ordered PbSe0.875Te0.125 (C2/m), -1% (100) biaxial strain | DFT-PBEsol | atomic volume 29 Å^3/atom
Si5C3Ge2 (P3m1) | SevenNet-l3i5 (machine-learned potential) | atomic volume 14 Å^3/atom
LaIr3Ge2 (P6/mmm) | DFT-r2SCAN | atomic volume 18 Å^3/atom
Li2NbTaO6 (R-3), R-3 order with 0% unlike pairs | DFT-PBE | atomic volume 11 Å^3/atom
HfSiSe (P4/nmm) | DFT-r2SCAN | atomic volume 18 Å^3/atom [lab value: volume 18.27 Å³/atom (diffraction)]
TiSiO4 (titanium orthosilicate) (Cmmm), uniaxially strained by -1.5% along [100] | rigid-ion Morse (force field) | atomic volume 9 Å^3/atom
In2Au2O3Se3 (C2) | DFT-PBE | atomic volume 20 Å^3/atom
Pt4Bi7Sb (R3), +1.6% (0001) biaxial strain | PET-OMat-S (machine-learned potential) | atomic volume 27 Å^3/atom
Nb3W3Al2 (Pmm2) | DFT-PBE | atomic volume 17 Å^3/atom
In4AsN3 (P-43m), uniaxially strained by +0.75% along [111] | SCAN | atomic volume 18 Å^3/atom
Cu2ScGaO4 (P-3m1) | DFT-PBEsol | atomic volume 12 Å^3/atom
BaSrNbTiO6 (P4mm), +2.4% biaxial strain in the (001) plane | SevenNet-0 (machine-learned potential) | atomic volume 14 Å^3/atom